Simulation summary

PBEsol predicts that cuprite (Cu₂O) has a volume of 12.6 Å³ per atom. Experimentally, it has a volume of 12.97 Å³/atom (diffraction). GW (G0W0@PBE) gives NaCl-type BaTe a calculated band gap of 2.65 eV.